formula, symmetry, case, method, calculated electronic band gap [eV], experiment
CsOsO₄ (cesium osmium oxide), "I4₁/a, #88", -, r²SCAN, 0.6, -
BaPdO2, P4/mmm, -, HSE, 0.0, -
BaCaAuCl₂F₃, "Cmme, #67", -, HSE, 3.1, -
Mg₂CdSb₂ (magnesium cadmium antimonide), "P3̄m1, #164", -, r2SCAN+rVV10, 0.0, -
Tl₂BaTe₂ (thallium barium telluride), "R3̄m, #166", -, r2SCAN+rVV10, 1.6, -
NaAcS₂ (sodium actinium sulfide), "I4₁/amd, #141", -, HSEsol, 3.5, -
Mn₃Si (trimanganese silicide), "Pm3̄n, #223", non-spin-polarized, r²SCAN, 0.0, "Mn3Si (Fm-3m): band gap = 0 eV (a metal, no gap)"
MgV₄O₅ (magnesium vanadium oxide), "I4/m, #87", -, r2SCAN+U, 2.1, -
KNaO, P-1, -, HSE, 3.1, -
K₂TlTaS₄ (potassium thallium tantalum sulfide), "I4̄2m, #121", -, r2SCAN+rVV10, 2.8, -
PaF₅ (protactinium pentafluoride), "I4/m, #87", -, HSE, 6.6, -
CaMgSc2O5, Cmcm, -, GGA-PBE, 3.6, -
RbTlAu₂I₄ (rubidium thallium gold iodide), "P2/m, #10", -, HSE, 2.3, -
SbBO₃, "P2₁/c, #14", -, HSE, 4.7, -
intermetallic LiYb₂ZnIn₂, "P6̄m2, #187", -, r²SCAN, 0.0, -
NaYSi₂O₄(OH)₄, "I4̄, #82", -, r2SCAN+rVV10, 6.3, -
TiCl₂F, "P4₂/mmc, #131", -, HSE06+D3, 2.6, -
Mg₄P₂Te, "R3̄m, #166", -, HSE, 1.7, -
EuGe2-type strontium digermanide, -, -, HSE, 0.0, -
LiGdTe₂ (lithium gadolinium telluride), "R3̄m, #166", -, r²SCAN, 1.4, -
KAsSeS, "Cm, #8", -, HSE, 0.8, -
Li₄GeSe₄, "P4̄3m, #215", -, HSEsol, 1.2, -
K₄PbO₃ (potassium lead oxide), "Cc, #9", non-spin-polarized, r²SCAN, 2.5, -
intermetallic Mn₂SnBi₂, "Ibam, #72", -, r²SCAN, 0.0, -